First-principles data

crystal & space group & system & method & result & experiment \\
\hline
Dy$_3$CoHg$_2$ & Fd$\bar{3}$m & - & PBE & unit-cell parameter a 13.12 Å & - \\
orthorhombic Br$_5$CsIPdRb & Imm2 & +4.5% shear, axes [010] and [100] & PET-OMat-S (machine-learned potential) & energy difference ΔE with respect to the unstrained lattice 1.030 meV/atom; tangential stress 0.199 GPa & - \\
V6SiAs & Pm-3 & -1.5% uniaxial strain along [001] & PBE & mean atomic volume 13.0 Å³ per atom & - \\
rock-salt lead monoselenide & - & - & PBEsol & mean atomic volume 29.0 Å³ per atom & volume = 28.71 Å³/atom (diffraction) \\